Calculated properties

* NbScB$_{2}$ (Amm2): r²SCAN volume 12.3 Å³/atom
* Li2RuZn (Pmmm): r²SCAN volume 13.4 Å³/atom
* RhBiO$_{3}$ (Cmcm): r²SCAN volume 12.2 Å³/atom
* AgSbI$_{4}$ (Cmcm): r2SCAN+rVV10 volume 37.6 Å³/atom
* NiK$_{2}$S$_{2}$ (Immm): r2SCANh volume 22.6 Å³/atom
* SnPb$_{4}$In$_{2}$ (I4/mmm): r2SCAN+rVV10 volume 28.6 Å³/atom
* ReFeB (Pnma), no spin: r²SCAN volume 9.8 Å³/atom
* sodium hexafluorotitanate (P321): r²SCAN volume 13.7 Å³/atom; vs expt.: Na2TiF6 (P-3m1): volume = 13.93 Å³/atom (diffraction)
* MoNbNaO$_{6}$ (P1): r²SCAN volume 12.9 Å³/atom
* AlScMgO$_{4}$ (R3m): r²SCAN volume 10.8 Å³/atom
* Cu$_{6}$BaP$_{2}$ (P4/mmm): r2SCAN+rVV10 volume 15.8 Å³/atom
* Ir$_{3}$Zr$_{5}$C (P6$_{3}$/mcm): r²SCAN volume 17.4 Å³/atom